| Compound | Symmetry | lab value | Method | Result |
|---|---|---|---|---|
| tetragonal K2NbTlPo4 | No. 121 | - | HSE | computed least direct gap 1.40 eV |
| cubic U3Fe3Sb4 | No. 220 | - | GGA-PBE | largest atomic moment 1.54 μB; magnetisation 0.01 T; size of the spin polarisation at Fermi level 64 % |
| orthorhombic YMnO3 | Pnma | YMnO3 (P63cm): volume 12.41 Å³/atom (293 K, diffraction) | r²SCAN+U+rVV10 | volume 11.3 Å³ per atom |
| tetragonal Ti5VSb2 | No. 115 | - | r²SCAN | volume 17.3 Å³ per atom |